[mBEEF] KNiRhCl6 [P312, #149], Ni_i×, 27-site supercell: calculated maximum gap around the Fermi energy = 0.807 eV, calculated HOMO-LUMO gap = 0.000 eV
[HSE06] FeZn2 (001) surface [I4_1/amd, #141], 21.8 Å thick film (remark: doubtful): vacuum work function = 4.3 eV
[HSE06] Sc2BiSbO8 [Cmmm, #65]: calculated energy band gap = 2.3 eV
[PBEsol] rock-salt ZrN [Fm-3m, #225], vanadium substitutional on Zr, 6.25% V doping: electronic DOS in a window of about ±0.4 eV centered on the Fermi energy = 0.341 states/eV per atom, degree of spin polarisation around EF = 4.67 %, total magnetic moment per cell = 1.073 μ_B, maximum local spin moment = 1.009 μ_B
[r2SCAN] Y4Co3Ga [Pmm2]: magnetic moment per atom = 0.2 Bohr magnetons per atom
[HSE06+D3] CdI2-type SiS2, atomically thin sheet, 3 monolayers: energy of cleavage = 0.3 J/m2
[EAM (force field)] Ta3Al2 [P4/mbm, #127] (remark: without LO-TO splitting): top zone-centre optical mode = 386 cm^-1
[rMS-RPBEl] NaBa3Ru2O9 [P-3m1], neutral Na interstitial, 30-atom cell: electronic DOS in a window of about ±0.4 eV centered on the Fermi energy = 0.584 states/eV per atom
[r2SCAN+rVV10] NbNi2 (001) surface [I4/mmm, #139], 11.7 Å thick film: vacuum work function = 5.2 eV
[r2SCAN] orthorhombic NaBF4 (100) surface, 6.8 Å thick film: surface energy σ = 0.2 J/m2
[HSE03] Sc4HfN4 (10-11) surface [R-3m, #166], 5.5 Å thick film: vacuum work function = 3.6 eV
[TASK] LaPd2Al4Si [P4/nmm, #129], V_Pd× (8-fold site), 32-site supercell: electronic DOS in a window of about ±0.4 eV centered on the Fermi energy = 0.314 states/eV per atom
[HSE06+D3(BJ)] TiSn2TaS8 [P2/m, #10], atomically thin sheet, 1L (remark: doubtful: it includes the strain energy of another functional's geometry): formation energy from the elements = -0.8 eV/atom
[MEAM (force field)] Co2Cu5 [Immm, #71]: V/N = 12 Å³/atom
[PBEsol+D3(BJ)] alpha-PbO2-type GeO2, Te_Ge, sublattice concentration 1/8: calculated maximum gap around the Fermi energy = 1.370 eV, calculated HOMO-LUMO gap = 1.370 eV [measured: undoped GeO2 (rutile, P42/mnm): band gap 4.68 eV (10 K, optical absorption)]
[r2SCAN] RbTlZn2Sb2 [P-3m1]: V/N = 32 Å³/atom
[HISS] ScO (11-20) surface [R-3m, #166], 8.2 Å thick film (remark: doubtful: it includes the strain energy of another functional's geometry): surface energy σ = 1.2 J/m2
[r2SCAN] Zn13AgTi14O42 [R3, #146]: maximum local spin moment = 0.423 μ_B
[PBEsol] Sc3InZn2N2 [Amm2]: electronic DOS in a window of about ±0.4 eV centered on the Fermi energy = 0.470 states/eV per atom
[r2SCAN+D3(BJ)] PtS2O8 [C2/m, #12], vanadium substitutional on Pt, sublattice concentration 1/4: total magnetic moment per cell = 1 μ_B, maximum local spin moment = 0.918 μ_B
[PET-OMAD-S (machine-learned potential)] IrRh4 (110) surface [I4/m, #87], 8.5 Å thick film: surface energy σ = 2.7 J/m2
[HSE06] MoPd3Se8 [R-3, #148] (remark: doubtful: a missing or small moment may come from starting with too little spin, or none): electronic DOS in a window of about ±0.4 eV centered on the Fermi energy = 0.486 states/eV per atom, alloy formation enthalpy from the Pa-3 parent compounds PdSe2 and MoSe2 = 5.603 meV atom⁻¹
[PBEsol+D3(BJ)] In2Ga3P4As [Cm, #8], V_In× (next to 3 As and 1 P), 30-atom simulation cell, with respect to the elemental phases (remark: doubtful: it includes the strain energy of another functional's geometry): defect formation enthalpy ΔHf = 2.6 eV
[PBEsol] Nb3Rh7 [P-1, #2]: electronic DOS in a window of about ±0.4 eV centered on the Fermi energy = 0.677 states/eV per atom